First-principles data

At the DFT (LDA) level, orthorhombic cobalt nickel indium antimonide (CoNiInSb) (Pmn2₁) shows a theoretical band gap of 0.00 eV.

At the optB86b-vdW level, BaSrCo4P8 (P4/mmm) (+3% biaxial strain in the (001) plane, other dimensions held) shows a theoretical band gap of 0.00 eV.

According to HSE06+D3(BJ), C10H8BI2N2 (P-1) has a theoretical band gap of 0.00 eV.

At the mBEEF level, L12 Rh₃Ta shows a theoretical band gap of 0.00 eV.

At the r²SCAN+SOC level, InZr₂N MAX phase (+0.5% uniaxial strain along [0001]) shows a theoretical band gap of 0.00 eV.

According to PBEsol+DMFT, tetragonal ZrCo₂Al intermetallic (P4/mmm) (P4/mmm order with 67% unlike pairs) has a theoretical band gap of 0.00 eV.

According to AM05, TaCoPtAl5 (Pmm2) has a theoretical band gap of 0.00 eV.

Measurements on N2 (Pa-3) find an optical gap of 8.5 eV (film, 6 K, VUV absorption). At the HSE06+D3 level, α-nitrogen (N) (at 4 GPa) shows a theoretical band gap of 8.83 eV.